According to r2SCAN, Ga$_{\mathrm{Pb}}$ in PbB$_2$ZrO$_6$ [R$\bar{3}$] (1 in 7) has a total magnetization of the cell of 1 μB and a maximum local spin moment of 0.407 μB. According to HSE06, Fe substituting for Ti in β-Al2TiO5 [Cmcm] (1 in 6) has a length of lattice vector a of 3.613 Å, a cell parameter along the b axis of 9.324 Å, a cell parameter along the c axis of 9.548 Å, a mean dopant-site bond length (CN = 6) of 1.943 Å and a change in average atomic volume of -0.488 %. According to EAM (force field), the (110) surface plane of AgCu$_6$ [Immm] (10.5 Å film) has a surface energy per unit area of 1.36 J m-2. According to r2SCAN, the (100) surface plane of Zr$_2$PtNi$_2$ [P4/mbm] (3.4 Å film) has a surface energy per unit area of 2.17 J m-2. At the r2SCAN level, the (100) surface of HfTi2C [Cmmm] (9.2 Å film) shows a calculated E$_{gap}$ of 0.00 eV. Measurements on GeTe (Fm-3m) find a volume of 26.81 Å³/atom (diffraction). According to rVV10, germanium(II) telluride [Fmmm] (remark: doubtful: it relaxed to a cell whose proportions differ from the given one's by over 8%) has an average volume per atom of 29.1 A^3/atom. According to PBEsol, the (100) surface plane of RhNi$_4$Cu$_4$ [I4/mmm] (7.6 Å film) has a net magnetic moment μ of 0.27 μB per atom. At the SG4 level, Na$_{\mathrm{Ta}}$ in A15 Ta$_3$Au (1 in 24) shows a D(E) averaged from about 0.4 eV below to about 0.4 eV above E$_F$ of 0.977 states/eV per atom. At the TASK level, BaAg2SnS3Se [P1] shows a calculated E$_{gap}$ of 1.22 eV. At the r2SCAN level, Ti$_4$Ni$_3$PtGe$_4$ [P$\bar{4}$3m] shows an aggregate shear-wave velocity V$_S$ of 3.338 km/s and a Debye temperature derived from elastic moduli of 443.7 K. At the r2SCAN level, neutral S$_{\mathrm{i}}$ in TaW$_3$S$_2$Se$_6$ [P$\bar{6}$m2] (48-atom cell) shows a D(E) averaged from about 0.4 eV below to about 0.4 eV above E$_F$ of 0.176 states/eV per atom. Measurements on BaSnO3 (Pm-3m) find a volume of 13.87 Å³/atom (diffraction). According to PBEsol, cubic barium metastannate has an average volume per atom of 14.0 A^3/atom. At the BLYP level, K$_2$FeC$_4$O$_4$ [Fddd] shows a calculated largest energy gap near the Fermi level of 3.607 eV and a calculated E$_{gap}$ (HOMO-LUMO) of 3.607 eV. At the PET-OMat-S (machine-learned potential) level, Cd$_2$Zn$_3$S$_2$Te$_3$ [R3m] shows a minimum optical phonon frequency ω$_{min}$ at the Γ point (imaginary modes negative) of 21.80 cm-1. According to DD-r²SCANH, B substituting for C (site 1 of 2) in NaLaC2O6 [Pmc21] (1 in 8) has a maximum local spin moment of 0.084 μB. According to HSE06, Li$_{\mathrm{Zn}}$ in PdCuZnAl [P4mm] (1 in 8) has an energy of substitution of -0.14 eV. At the PBEsol level, TiVGe [I4/mmm] shows a stiffness matrix element C33 of 324.9 GPa, a stiffness matrix element C44 of 85.54 GPa and an isotropic Poisson ratio (VRH) of 0.327. According to TPSS, Bi$_7$SbS$_{12}$ [Pm] (remark: doubtful: it includes the strain energy of another functional's geometry) has a heat of formation of -0.38 eV/atom. At the LDA level, the (10$\bar{1}$0) surface plane of Zr$_2$Ge [P$\bar{6}$2m] (19.2 Å film) shows a D(E) averaged from about 0.2 eV below to about 0.2 eV above E$_F$ of 0.851 states/eV per atom. According to HSE06, the (101) surface plane of LuPb$_2$ [I4/mmm] (7.3 Å film) has a D(E) averaged from about 0.2 eV below to about 0.2 eV above E$_F$ of 0.722 states/eV per atom. At the AM05 level, Se$_{\mathrm{P}}$ in Cs$_2$PtP$_2$ [C2/c] (1 in 12) (remark: doubtful: it includes the strain energy of another functional's geometry) shows an energy of substitution of -0.05 eV. According to r²SCAN+rVV10, Be substituting for Ga (site 2 of 3) in InGa5PAs5 [P2] (1 in 10) (remark: doubtful: it includes the strain energy of another functional's geometry) has an energy of substitution of 0.76 eV. At the HSE06 level, a Kr(i)^0 center in tetragonal RbLi2SbSe4 [I-42m] (64-atom cell) shows a calculated largest energy gap near the Fermi level of 2.280 eV and a calculated E$_{gap}$ (HOMO-LUMO) of 2.280 eV. At the PBEsol level, the (10$\bar{1}$0) surface plane of Ti$_4$In$_3$ [P6$_3$/m] (13.8 Å film) shows a calculated E$_{gap}$ of 0.00 eV.